DFT results

r2SCAN run on (101̄0)-oriented Cs₅CuBi₂ surface (R3̄m), 5.6 Å film (remark: doubtful: the run may have ended in a false, metastable or unconverged electronic or spin state) finished: IP = 1.7 eV
PBEsol run on CaAg₂Cu₉ (C2/m) finished: D(E) averaged from about 0.4 eV below to about 0.4 eV above EF = 0.328 states/eV per atom
HLE17 run on (110)-oriented Y₄AgZn surface (P4/mmm), 7.5 Å film finished: D(E) averaged from about 0.2 eV below to about 0.2 eV above EF = 1.196 states/eV per atom
r2SCAN run on orthorhombic gallium(III) selenide (Imm2), point defect Cd_Ga, 1 in 18 finished: calculated max. energy gap near EF = 1.159 eV, calculated ε(lowest unoccupied) − ε(highest occupied) = 0.000 eV; vs lab value: undoped Ga2Se3 (phase not stated): band gap 2.0 eV
HSE06 run on Hf3ZrCo2 (Pmc21), Ni substituting for Co (next to 5 Hf and 2 Zr), 1 in 8 (remark: doubtful: it includes the strain energy of another functional's geometry) finished: ΔE_sub = -0.7 eV
GAM run on Fe₆CrMo₂Mn₃ (Immm) (remark: doubtful) finished: total magnetic moment per atom = 1.5 μB per atom
r2SCAN run on V3W3Mo2 (Immm), (010) surface, 4.4 Å film finished: average nearest-neighbor distance ⟨dNN⟩ = 2.498 Å, slab thickness between the outermost nuclei = 2.266 Å, minimum distance between any two atoms = 2.438 Å
PBEsol run on (110)-oriented PtNiAl₂ surface (Fm3̄m), 4.2 Å film finished: surface energy per unit area = 1.6 J/m²
PET-OMat-S (machine-learned potential) run on Sr₃Mg₄Au₄ (Immm), point defect Mg_Au× (8-fold site), 33-atom cell, from the pure elements finished: ΔEf = 1.8 eV
r2SCAN run on CoV (Pm-3m), Al substituting for Co, 1 in 16 finished: ΔE_sub = 0.2 eV
rev-vdW-DF2 run on germanium monosulfide (GeS) (P6₃mc), free-standing 2D crystal, 2 layers (remark: doubtful) finished: IP = 6.4 eV; vs lab value: GeS (orthorhombic (GeS-type, Pnma)): ionisation energy 5.7 eV (photoemission)
r2SCAN run on PtIn2 (Fm-3m), Hf substituting for Pt, 1 in 8 finished: ΔE_sub = 3.4 eV